DFT results

| compound | symmetry | case | method | remark | result | experimental value |
|---|---|---|---|---|---|---|
| Ba3N | P63/mcm | - | r2SCAN+D4 | - | density of states N(E) averaged over approximately EF ± 0.4 eV 0.769 states/eV per atom | - |
| zinc-blende boron phosphide | - | (110) slab, 6.4 Å film | vdW-DF-C09 | - | ionisation energy 5.71 eV | - |
| iron monoboride | #63 | (001) slab, 10.3 Å film | DFT-r2SCAN | doubtful | work function φ 4.85 eV | FeB (Pnma): work function 3.6 eV |
| Ti2CN | R-3m | - | DFT-PBE | - | density of states N(E) averaged over approximately EF ± 0.4 eV 0.320 states/eV per atom | - |
| Au5Ag | - | (110) film, about 8 Å thick ({210} on the underlying cubic axes), with Ni for the outermost Au | DFT (LDA) | - | work function φ 4.85 eV | - |
| NbVO5 | #8 | (010) slab, 7.4 Å film | DFT-PBEsol | - | ionisation energy 7.00 eV | - |
| NiAs-type nickel selenide | - | cobalt atom occupying a nickel lattice site, 1 in 16 | DFT-PBE | - | density of states N(E) averaged over approximately EF ± 0.4 eV 0.731 states/eV per atom | - |
| ordered Al0.5In0.5Sb0.625As0.375 | #156 | mercury atom occupying an indium lattice site (site 1 of 4), 8.33% Hg | DFT-PBE | - | unit-cell parameter a 4.389 Å; cell length c 29.31 Å; average distance from the impurity site to the 4 nearest atoms 2.717 Å; relative change in mean atomic volume -0.431 % | - |
| palladium ditelluride | #164 | neutral oxygen in an interstitial position, 27-atom cell, Pd-rich | DFT-PBE | doubtful: it includes the strain energy of another functional's geometry | formation energy 0.82 eV | - |
| HfTaNb2N4 | #156 | - | DFT-r2SCAN | doubtful: it includes the strain energy of another functional's geometry | formation energy per atom -1.41 eV per atom | - |
| NiAs-type NiTe | P63/mmc | - | PET-OMat-S (machine-learned potential) | - | volume per atom 18.4 Å³/atom | volume 18.15 Å³/atom (diffraction) |
| Bi2SSeTe | #160 | atomically thin sheet, 3 layers | PBE+D3(BJ) | doubtful | ionisation energy 5.76 eV | - |
| 2H-silicon | - | - | PET-OMat-S (machine-learned potential) | - | bulk modulus 92 GPa | Si (cubic): bulk modulus 97.8 GPa (single crystal, 293 K, from single-crystal elastic constants) |
| SrSnP | - | (100) surface slab, about 9 Å thick (on the ordered crystal's own axes), with Ga for the outermost Sn | DFT-PBE | doubtful | density of states N(E) averaged over approximately EF ± 0.2 eV 0.258 states/eV per atom | - |
| Ti3TaNi2Al6 | #10 | - | SevenNet-0 (machine-learned potential) | - | bulk modulus 148 GPa | - |
| aluminium fluoride | #221 | magnesium atom occupying an aluminum lattice site, 1 in 8 | DFT-PBE | - | ΔE_sub 4.20 eV | - |